First-principles data

CHGNet 0.3.0+D3(BJ) (machine-learned potential) gives alpha-quartz SiO2 (space group P3221) (+3% uniaxial strain along [1-100]) a lowest q = 0 optical phonon frequency ν_opt (minus sign if imaginary) of 101.7 cm-1.
PBE predicts that W5GeSi9 (space group Fmm2, No. 42) has a volume of 14 Å³ per atom.
r²SCAN gives PtPdSi (space group P4/nmm, No. 129) a DOS within ~0.4 eV of EF of 0.308 states/eV per atom.
MACE-MPA-0 (machine-learned potential) gives NbTaCSi (space group P4/mmm, No. 123) a formation energy of 0.0 eV/atom.
r²SCAN gives Ti3ZrNb2N6 (space group P3m1, No. 156) (under 12 GPa) a relative volume change of -3.697 %.
PBEsol gives Fe3Co3PtNi5 (space group Pm, No. 6) (uniaxially strained by -2.4% along [001]) a DOS within ~0.4 eV of EF of 0.832 states/eV per atom, a degree of spin polarisation around EF of -41.86 %, a largest local spin magnetic moment μ_spin of 2.738 Bohr magnetons, a strain energy of 4.352 meV/atom and a uniaxial tensile stress (negative in compression) of -5.010 GPa.
PBEsol predicts that MgZnO2 (space group Cm, No. 8) (uniaxially strained by -1.2% along [010]) has a strain energy of 0.687 meV/atom and a uniaxial tensile stress (negative in compression) of -1.462 GPa.
rVV10 predicts that Hf4AlN3 (space group P63/mmc, No. 194) has a DOS within ~0.4 eV of EF of 0.225 states/eV per atom.
PBE gives Cs2TaNbO6 (space group Pmm2, No. 25) (remark: doubtful) an average electron effective mass of 0.52 m₀.
PET-OMAD-S (machine-learned potential) predicts that VSiC2 (space group P63mc, No. 186) has a lowest q = 0 optical phonon frequency ν_opt (minus sign if imaginary) of 118.1 cm-1.
MACE-MPA-0 (machine-learned potential) gives Nb3AlC2 (space group P63/mmc, No. 194) a G_Hill of 116.9 GPa, a modulus of elasticity (Hill average) of 297.5 GPa, a C11 of 364.9 GPa, a C12 of 142.6 GPa, a C13 of 146.0 GPa and a C33 of 363.5 GPa.
As measured, unstrained NbPd3 (I4/mmm) has a volume of 14.90 Å³/atom (diffraction). r²SCAN predicts that D022 NbPd3 (space group I4/mmm) (+1.6% biaxial strain in the (100) plane) has a volume of 15 Å³ per atom.
r²SCAN+D3(BJ) gives Al2NP (space group P-6m2) a volume of 16 Å³ per atom.
LDA predicts that ZrTaC2 (space group R-3m, No. 166) (uniaxially strained by +2% along [0001]) has a DOS within ~0.2 eV of EF of 0.288 states/eV per atom, a mean carrier speed at the Fermi energy of 7.168 10⁵ m/s, a strain energy of 6.193 meV/atom and a uniaxial tensile stress (negative in compression) of 8.778 GPa.
PET-MAD-S 1.6 (machine-learned potential) gives Li5NCl2 (space group R-3m, No. 166) (uniaxially strained by -0.75% along [1-100]) a volume of 14 Å³ per atom.
SevenNet-0 (machine-learned potential) gives orthorhombic-I HfO2 (space group Pbca, No. 61) (+1.6% equibiaxial strain in (100)) a strain energy of 5.027 meV/atom and an average in-plane normal stress (+ tensile, − compressive) of 4.475 GPa.
PET-OMat-S (machine-learned potential) predicts that Sr2VSnS6 (space group P-3m1, No. 164) (under 4.5 GPa) has a volume of 21 Å³ per atom.
LDA predicts that Ni4SiGe3 (space group I4mm) (remark: doubtful: it includes the strain energy of another functional's geometry) has a formation energy of -0.3 eV/atom.
RPBE gives CdZnSc4O8 (space group F-43m) (on the lattice of CdZnIn4O8) an average electron effective mass of 0.35 m₀.
PBEsol predicts that ZrCoBi (space group F-43m) (+1.5% uniaxial strain along [110]) has a static εr of 30.
PBEsol predicts that Na2CaNI (space group P4/mmm, No. 123) (uniaxially strained by +3% along [100]) (remark: doubtful: it includes the strain energy of another functional's geometry) has a strain energy of 6.060 meV/atom.
r²SCAN gives Pd2TeSeS2 (space group Pc, No. 7) (uniaxially strained by +1.2% along [001]) a volume of 23 Å³ per atom.
GW (G0W0@LDA) predicts that WMoSSe3 (space group P3m1, No. 156) (remark: doubtful) has a calculated minimum direct band gap of 1.678 eV.
LDA (VWN) gives Cd2ZnS3 (space group P3m1, No. 156) an average electron effective mass of 0.12 m₀.